According to DFT-PBE, RbHgCl3 (space group Pm-3m) has a lowest Γ-point phonon frequency excluding acoustic modes (imaginary reported as negative) of 22.72 cm⁻¹.
According to DFT-PBE, BaAg2ZrTe4 (space group Cmm2) (at a pressure of 1 GPa) has a lowest Γ-point phonon frequency excluding acoustic modes (imaginary reported as negative) of 30.19 cm⁻¹.
According to GFN1-xTB (tight binding), Ge (space group Cmcm) has a lowest Γ-point phonon frequency excluding acoustic modes (imaginary reported as negative) of 24.87 cm⁻¹.
At the SevenNet-l3i5 (machine-learned potential) level, Mn3GaP (space group Pm-3m) (remark: not the ground state) shows a lowest Γ-point phonon frequency excluding acoustic modes (imaginary reported as negative) of -47.63 cm⁻¹.
According to RPBE+U, wurtzite ZnTe (space group P63mc) has a lowest Γ-point phonon frequency excluding acoustic modes (imaginary reported as negative) of 40.42 cm⁻¹ and a ⟨ε∞⟩ of 7.941. When ZnTe (F-43m) is measured, the electronic permittivity is 7.28.
At the DFT-PBE level, chalcopyrite AgInTe2 shows a lowest Γ-point phonon frequency excluding acoustic modes (imaginary reported as negative) of 31.04 cm⁻¹.
According to DFT-PBEsol, wurtzite GaSb (space group P63mc) (+2% biaxial strain in the (10-10) plane) has a lowest Γ-point phonon frequency excluding acoustic modes (imaginary reported as negative) of 41.31 cm⁻¹.
At the PET-OMat-S (machine-learned potential) level, ordered MgS0.4Se0.4Te0.2 (space group R3m) shows a lowest Γ-point phonon frequency excluding acoustic modes (imaginary reported as negative) of 31.84 cm⁻¹.
At the rigid-ion Morse (force field) level, Mg3ZnSi2O8 (space group R-3m) shows a lowest Γ-point phonon frequency excluding acoustic modes (imaginary reported as negative) of 169.5 cm⁻¹.
At the DFT-PBEsol level, a sheet of SnSb2S2Te2 (-0.5% biaxial strain in its plane) shows a lowest Γ-point phonon frequency excluding acoustic modes (imaginary reported as negative) of 30.66 cm⁻¹.
At the PET-OMat-S (machine-learned potential) level, Zr3Nb2WN6 (space group Cmmm) shows a lowest Γ-point phonon frequency excluding acoustic modes (imaginary reported as negative) of -188.6 cm⁻¹.
According to DFT-PBEsol, Ti4NbN5 (space group R-3m) has a lowest Γ-point phonon frequency excluding acoustic modes (imaginary reported as negative) of 132.5 cm⁻¹.
At the PET-MAD-S 1.6 (machine-learned potential) level, BaLaAu10 (space group Pmmm) shows a lowest Γ-point phonon frequency excluding acoustic modes (imaginary reported as negative) of 23.53 cm⁻¹.
According to DFT-PBEsol, La2BiAlO6 (space group P4/mmm) has a lowest Γ-point phonon frequency excluding acoustic modes (imaginary reported as negative) of -264.7 cm⁻¹.
At the Tersoff (force field) level, ordered Ge0.75Si0.25 (space group R3m) ([0001], [11-20] shear strain component = +1.2%) shows a lowest Γ-point phonon frequency excluding acoustic modes (imaginary reported as negative) of 119.0 cm⁻¹.
At the DFT-PBE level, SnSi2Ge3 (space group I-4m2) (+1.5% biaxial strain in the (001) plane) shows a lowest Γ-point phonon frequency excluding acoustic modes (imaginary reported as negative) of 63.13 cm⁻¹.
According to DFT-PBE, ZrNbSi2 (space group Pmmm) (at a pressure of 7.5 GPa) has a lowest Γ-point phonon frequency excluding acoustic modes (imaginary reported as negative) of 59.38 cm⁻¹.
According to PET-MAD-S 1.6 (machine-learned potential), HfSiGe2 (space group P3m1) has a lowest Γ-point phonon frequency excluding acoustic modes (imaginary reported as negative) of -29.72 cm⁻¹.
At the MACE-MPA-0+D3(BJ) (machine-learned potential) level, Ba3HfTi2O9 (space group Cmmm) shows a lowest Γ-point phonon frequency excluding acoustic modes (imaginary reported as negative) of -259.2 cm⁻¹.
According to DFT-PBE, Rb2AgBiCl6 (space group P4/mmm) has a lowest Γ-point phonon frequency excluding acoustic modes (imaginary reported as negative) of 11.58 cm⁻¹.
At the DFT (LDA) level, ordered Cd0.5Zn0.5Te (space group R3m) (-2% equibiaxial strain in (0001)) shows a lowest Γ-point phonon frequency excluding acoustic modes (imaginary reported as negative) of 32.34 cm⁻¹.
According to PET-OMAD-S (machine-learned potential), IrSi2 (space group Fm-3m) (uniaxially strained by +2.4% along [001]) has a lowest Γ-point phonon frequency excluding acoustic modes (imaginary reported as negative) of 261.0 cm⁻¹.
According to EAM (force field), CoPt2Ni (space group P3m1) has a lowest Γ-point phonon frequency excluding acoustic modes (imaginary reported as negative) of 61.29 cm⁻¹.
According to GFN1-xTB (tight binding), SnSi2N4 (space group Imma) has a lowest Γ-point phonon frequency excluding acoustic modes (imaginary reported as negative) of 140.7 cm⁻¹.
According to SevenNet-l3i5 (machine-learned potential), CsTlSnF6 (space group P3m1) has a lowest Γ-point phonon frequency excluding acoustic modes (imaginary reported as negative) of 30.56 cm⁻¹.
According to SevenNet-0 (machine-learned potential), VCr2MoN4 (space group Pmm2) has a lowest Γ-point phonon frequency excluding acoustic modes (imaginary reported as negative) of 89.05 cm⁻¹.
At the r²SCAN+D3(BJ) level, a 2D form of ScBiSe2Te shows a lowest Γ-point phonon frequency excluding acoustic modes (imaginary reported as negative) of 43.43 cm⁻¹.
According to MACE-MPA-0 (machine-learned potential), a sheet of BiSbSeTe2 has a lowest Γ-point phonon frequency excluding acoustic modes (imaginary reported as negative) of 38.68 cm⁻¹.
At the DFT-PBEsol level, LuYO3 (space group P3m1) shows a lowest Γ-point phonon frequency excluding acoustic modes (imaginary reported as negative) of 122.8 cm⁻¹, a ⟨ε∞⟩ of 4.441, a mean long-wavelength refractive index of 2.107 and an optical anisotropy Δn (ne − no) of -0.036.
At the DFT-PBE level, ordered ZnS0.5Se0.5 (space group P63mc) shows a lowest Γ-point phonon frequency excluding acoustic modes (imaginary reported as negative) of 44.22 cm⁻¹.
At the DFT-r2SCAN level, MgCu2-type ScAl2 ((001) biaxial strain, ε∥ = +4.5%, ε⊥ = 0) shows a lowest Γ-point phonon frequency excluding acoustic modes (imaginary reported as negative) of 149.6 cm⁻¹.
At the r²SCAN+D4 level, gamma-GaSe (space group R3m) (+1.5% equibiaxial strain in (0001)) shows a lowest Γ-point phonon frequency excluding acoustic modes (imaginary reported as negative) of 59.34 cm⁻¹.